We ran GGA-PBE on MoNiP in P-62m and found that its formation energy is -0.58 eV per atom. When iron(III) tantalate in I41md (transition: Néel) is calculated with r2SCAN+U linear response, the Curie-Weiss temperature by linear response is -434 K. Experiment gives FeTaO4 (P42/mnm) a Curie-Weiss temperature of -456 K. When NaLaSn in Pnma is calculated with r²SCAN, the density is 4.98 g/cm³, the cohesive energy is 3.37 eV/atom and the states at Fermi level is 0.038 per eV per atom. We ran r²SCAN on LiYTe2 in Fd-3m and found that its formation energy is -1.54 eV per atom. We ran r²SCAN on Co2MnSn in Fm-3m and found that its magnetic moment is 1.30 μB per atom. In experiments on it, the saturation moment per atom is 1.27 μB (saturation magnetisation). When CsCuF6 in R-3m is calculated with HSE, the volume is 18.8 Å³ per atom. When cesium tetraiodomercurate(II) in Fd-3m is calculated with r2SCAN+rVV10, the calculated least direct gap is 2.23 eV. We ran r2SCAN+U on Rb2NaCoF6 in Fm-3m and found that its spin polarisation of a current along its best direction is 0.0 %, its largest altermagnetic splitting is 0.00 eV and its mean altermagnetic splitting is 0.000 eV. When Mn2Au in P6222 is calculated with GGA-PBE, the formation energy is 0.07 eV per atom. When CsNa5As2 in P3m1 is calculated with r²SCAN, the calculated least direct gap is 0.22 eV. When Hf6O9N2 in P1 is calculated with GGA-PBE, the density is 9.68 g/cm³ and the cohesive energy is 7.58 eV/atom. We ran r²SCAN on Y3Co2 in Pnnm and found that its magnetic moment is 0.12 μB per atom. We ran r²SCAN on Mn10Fe10B19 in P1 and found that its largest atomic moment is 2.53 μB, its magnetisation is 1.51 T, its size of the spin polarisation at Fermi level is 8 % and its lead of parallel spins over the best other order is 38 meV per magnetic atom. We ran HSE on KAl2F7 in I4/mmm and found that its calculated least direct gap is 7.53 eV. When SiPN3 in Cc is calculated with r²SCAN, the magnetic moment is 0.00 μB per atom. When K2CoPdF6 in P-1 (transition: Curie) is calculated with r2SCAN+U fit to orders, Monte Carlo, the Curie temperature by the fit to orders is 365 K.